PBEsol gives ordered In0.5Sc0.5N (P-4m2) a bulk modulus of 141 GPa.
PBEsol predicts that half-Heusler MgPdSb (F-43m) has a volume of 20.5 Å³ per atom.
PBEsol on HSE06 bands+SOC gives ordered Ga0.5Al0.5P (P3m1) an electron mobility at 300 K (mean over directions) of 403.7 cm²/(V s), an electron mobility at 300 K (in the basal plane) of 392.1 cm²/(V s), an electron mobility at 300 K (along c) of 426.9 cm²/(V s), an electron mobility at 300 K (along the stress) of 426.9 cm²/(V s), an electron mobility at 300 K (across the stress, on average) of 392.1 cm²/(V s) and a hole mobility at 300 K (mean over directions) of 165.0 cm²/(V s).
PBEsol gives YGaN2 (P-4m2) an elastic constant C13 of 120.2 GPa, an elastic constant C33 of 171.9 GPa, an elastic constant C44 of 26.47 GPa, a Poisson's ratio (Hill average) of 0.391, a longitudinal speed of sound in a polycrystal of 5.817 km/s and a transverse speed of sound in a polycrystal of 2.463 km/s.
PBEsol predicts that aluminum arsenide (under biaxial strain of +1.5% in the (110) plane) has a density of 3.618 g/cm³, a mean distance to the nearest neighbour of 2.468 Å, a shortest distance from As to its first shell of neighbours of 2.468 Å, a longest distance from As to its first shell of neighbours of 2.485 Å and a strain normal to the (110) plane of -0.887 %. Experiment gives unstrained AlAs (F-43m) a density of 3.729 g/cm³ (300 K).
PBEsol gives AlBAs2 (R3m) a volume of 18.2 Å³ per atom.
GW (G₀W₀@PBEsol) gives gallium arsenide (uniaxial [110] strain of -1.5%, laterally clamped) a computed smallest direct gap of 1.349 eV. Measurements on unstrained GaAs (F-43m) find a band gap of 1.42 eV (300 K).
PBEsol0 predicts that α-germanium telluride (R3m) (-2% axial strain in the [1-100] direction) has a computed band gap of 1.09 eV. In the lab, unstrained GeTe (distorted rock salt, R3m) shows a band gap of 0.6 eV.